Calculated properties

| compound | symmetry | system | experiment | functional | formation energy [eV/atom] |
|---|---|---|---|---|---|
| aluminum tin telluride Al2SnTe4 | C2 | - | - | r²SCAN | -0.42 |
| Y2In4O9 | P-3c1 | - | - | r²SCAN | -2.48 |
| dysprosium scandium sulfide Dy3Sc2S6 | C2/m | - | - | PBEsol | -2.12 |
| intermetallic LiOsPt2 | P-6m2 | - | - | r²SCAN | -0.11 |
| SrNb2O6 | P-3 | - | - | HSE06 | -2.96 |
| CaMn2Sb2 | P-3m1 | - | - | r²SCAN+rVV10 | -0.62 |
| Li5Mn2O2F5 | I4/mmm | - | - | r²SCAN+U | -2.79 |
| KNO2 | Cm | - | formation enthalpy = -370.2 kJ/mol, or -0.9592 eV/atom (monoclinic, 298 K) | r²SCAN+rVV10 | -1.02 |
| TlMoO3(IO3) | Pna21 | - | - | r²SCAN | -1.24 |
| potassium gold germanide KAu3Ge | P4mm | - | - | PBE | -0.24 |
| sodium mercury germanide Na2HgGe | Cmcm | - | - | r²SCAN | -0.20 |
| LaCuGe2 | Cmcm | - | - | r²SCAN | -0.68 |
| Ba(ClO2)(IO3) | Cm | non-spin-polarized | - | r²SCAN | -0.99 |
| SbTeI | C2/m | - | formation enthalpy = -55.9 kJ/mol, or -0.193 eV per atom (at 298 K, by electromotive force measurements) | r²SCAN+D4 | -0.26 |
| epsilon-Hf3N2 | - | - | - | r²SCAN | -1.61 |
| calcium magnesium silicide Ca2Mg5Si4 | Immm | - | - | r²SCAN | -0.25 |